First-principles data

- LuScSi2O7 (space group C2, no. 5), +1.2% isotropic strain within the (100) plane: PBEsol longest Sc bond length in the first coordination shell 2.135 Å, relative change in the (100) interplanar spacing -1.018 %
- PbCaSb4O12 (space group P-31m, no. 162): SevenNet-l3i5 (machine-learned potential) formation energy from the elements -1.67 eV per atom
- CaCdPI (space group Pmm2), at 1 GPa: r²SCAN (remark: without LO-TO splitting) top zone-centre optical mode 349 cm^-1
- Mn5Sn3 (space group P63/mcm): PET-OMat-S (machine-learned potential) bulk modulus B 61 GPa
- InB4Sb5 (space group R3m, no. 160): MACE-MPA-0 (machine-learned potential) bulk modulus B 84 GPa
- Sr2TiRuO6 (space group P4/mmm, no. 123): vdW-DF-cx computed band gap Eg 0.00 eV
- SrRuO3 (space group Cmcm, no. 63): SevenNet-0 (machine-learned potential) volume 12.5 A^3/atom; vs experimental value: SrRuO3 (Pnma): volume 12.08 Å³/atom (diffraction)
- B2 PtAl (space group Pm-3m, no. 221): PBEsol (remark: without LO-TO splitting) top zone-centre optical mode 225 cm^-1
- SrPbO3 (space group I4/mcm): PBE formation energy from the elements -1.70 eV per atom; vs experimental value: SrPbO3 (Pnma): formation enthalpy -949.4 kJ/mol (powder, 298.15 K, isoperibol solution calorimetry in 6M HCl)
- Ta2O5 (space group Cmmm): GLLB-SC (remark: doubtful) effective mass of electrons 0.54 m_0
- 2H ε-GaSe: PET-OMAD-S+D3(BJ) (machine-learned potential) bulk modulus B 39 GPa; vs experimental value: bulk modulus 34 GPa (give or take 2, by compression)
- MnZn (space group Pm-3m, no. 221), +2% isotropic strain within the (110) plane: r²SCAN net magnetic moment μ 1.93 μB/atom
- ZrRu3C (space group Pm-3m, no. 221), at 4 GPa: PBEsol cell length a 4.028 Å, density 10.32 g cm⁻³, mean NN distance 2.181 Å, shortest bond length from Ru to its first coordination sphere 2.014 Å, longest Ru bond length in the first coordination shell 2.014 Å, relative change in volume ΔV/V0 -1.353 %
- alpha-BaSnP2O8: PBEsol density 4.341 g cm⁻³, mean NN distance 1.684 Å, cell length a 8.221 Å, cell length b 5.265 Å, cell length c 7.909 Å, cell angle beta (conventional cell) 94.57 °; vs experimental value: density 4.369 g/cm³ (single crystal, 298 K, X-ray density, single-crystal X-ray diffraction), a = 8.214, b = 5.246, c = 7.894 Å (single crystal, single-crystal X-ray diffraction, on the paper's own axes)
- cubic TaN: SCAN D(E) averaged from about 0.2 eV below to about 0.2 eV above EF 0.397 states/eV per atom
- PtPdGeSi (space group Cm, no. 8): PET-OMAD-S (machine-learned potential) bulk modulus B 160 GPa
- A-type Y2O3 (space group P-3m1, no. 164), under +1.5% shear between [11-20] and [0001]: PBEsol mean NN distance 2.253 Å, shortest bond length from O to its first coordination sphere 2.185 Å, longest O bond length in the first coordination shell 2.568 Å
- Sb3Al2N2P3 (space group R3m, no. 160), at 2.5 GPa: PBEsol density 4.598 g cm⁻³, mean NN distance 2.232 Å, mean distance between the antimony site and the 4 closest atoms 2.620 Å
- WS2, 2D sheet: HSE06@PBE ionisation energy 5.88 eV
- TiPtS2Se2 (space group P2/m): LDA formation energy from the elements -0.80 eV per atom
- C40 TaGe2, ε_[0001] = +1%, uniaxial: r²SCAN average strain perpendicular to the loading direction -0.192 %
- α-CsCl (space group Pm-3m), +0.75% biaxial strain in the (111) plane: PBEsol computed band gap Eg 5.17 eV; vs experimental value: unstrained CsCl (Pm-3m): band gap 8.0 eV
- Mg3N2O8 (space group P21/c, no. 14), ε_[001] = +1%, uniaxial: PBE0@PBE computed direct band gap 7.918 eV
- CdZnO2 (space group R3m, no. 160): PBEsol computed band gap Eg 0.00 eV
- AsGaSe2Te (space group R3m, no. 160), at the lattice parameters of SbGaSe2Te: PBE+D3(BJ) computed band gap Eg 0.19 eV
- 3C-SiC (space group F-43m), +2% biaxial strain in the (111) plane, other dimensions held: rSCAN computed direct band gap 4.901 eV; vs experimental value: unstrained SiC (3C, F-43m): smallest direct gap 5.8 eV (X5v-X1c critical point transition, assigned with band calculation, reflectivity)
- Zn2NiO3 (space group P-3m1, no. 164), -1% isotropic strain within the (0001) plane: rigid-ion Morse (force field) energy relative to the unstrained structure 2.305 meV per atom, average in-plane stress (σxx + σyy)/2 (tensile > 0) -4.131 GPa
- CuSnO2 (space group P4mm): PBE+D3(BJ) density 5.728 g cm⁻³, mean NN distance 2.029 Å, cell length a 3.837 Å, mean distance between the copper site and the 4 closest atoms 1.950 Å
- K2NiF4-type Ba2ZrS4, -0.5% isotropic strain within the (001) plane: PBEsol wavenumber of the lowest-lying optical phonon at the Brillouin zone centre (negative if imaginary) -30.32 cm^-1
- Sn2Se3S (space group Cm, no. 8): PBE+D3(BJ) (remark: doubtful) effective mass of electrons 0.29 m_0
- GdYBr6, sheet, -1% biaxial strain in its plane: PBE mean NN distance 2.814 Å, thickness t measured between outermost atomic centres 3.256 Å, shortest bond length from Br to its first coordination sphere 2.810 Å, longest Br bond length in the first coordination shell 2.842 Å
- wurtzite CdS, +1.5% (0001) biaxial strain, out-of-plane dimension fixed: PBE (remark: without LO-TO splitting) top zone-centre optical mode 270 cm^-1; vs experimental value: CdS (F-43m): highest zone-centre phonon 246 cm⁻¹ (film, 4.1 nm, 100 K, in situ resonant Raman)